DFT results

When Al$_2$La$_6$CO (Fm$\bar{3}$m, cubic) is calculated with GGA-PBEsol, the ΔH$_f$ is -0.81 eV per atom.

When Al$_4$NAsSb$_2$ (R3m, rhombohedral) is calculated with GGA-PBEsol, the ΔH$_f$ is -0.10 eV per atom.

When Sn4Ge2SeS5 (Cm) is calculated with GGA-PBEsol, the ρ is 5.247 g/cc, the mean distance to the closest neighbouring atom is 2.679 Å, the a-axis lattice constant is 20.80 Å, the b-axis lattice constant is 3.985 Å, the c lattice constant is 6.962 Å and the angle between the a and c axes of the conventional cell is 109.5 degrees.

We ran GGA-PBEsol on intermetallic ZrTi$_2$Co$_6$Sn$_3$ (Immm, orthorhombic) and found that its electronic density of states near the Fermi level (within about 0.4 eV) is 0.530 states/eV per atom, its degree of spin polarisation around E$_F$ is -0.14 %, its isotropic shear modulus μ (Hill approximation) is 83.08 GPa, its E$_{VRH}$ is 216.1 GPa, its maximum phonon frequency at Γ (simulation cell) is 256.1 1/cm and its highest spin magnetic moment among all atomic sites is 1.048 Bohr magnetons.

We ran r²SCAN on intermetallic PdAl (R$\bar{3}$m, rhombohedral) and found that its electronic density of states near the Fermi level (within about 0.4 eV) is 0.307 states/eV per atom, its isotropic shear modulus μ (Hill approximation) is 53.68 GPa, its E$_{VRH}$ is 145.9 GPa, its second-order elastic constant C$_{11}$ is 266.9 GPa, its second-order elastic constant C$_{12}$ is 131.7 GPa and its second-order elastic constant C$_{13}$ is 116.3 GPa.

When Y$_4$Te$_3$S$_4$ (C2/m, monoclinic) (shear strain of +3.6% between the [100] and [010] directions) is calculated with GGA-PBEsol, the softest optical mode frequency at q = 0 (negative if unstable) is -32.63 1/cm, the direction-averaged optical dielectric constant is 9.177 and the directionally averaged long-wavelength refractive index is 3.029.

When Ba$_2$AsTaO$_6$ (Fm$\bar{3}$m, cubic) is calculated with DFT-LDA, the calculated smallest valence-to-conduction band gap at the same k-point is 2.286 eV.

We ran AM05 on ZnSe (zinc selenide) and found that its atomic volume is 22.6 Å3/atom. As measured, it has a volume of 22.55 Å³/atom (diffraction).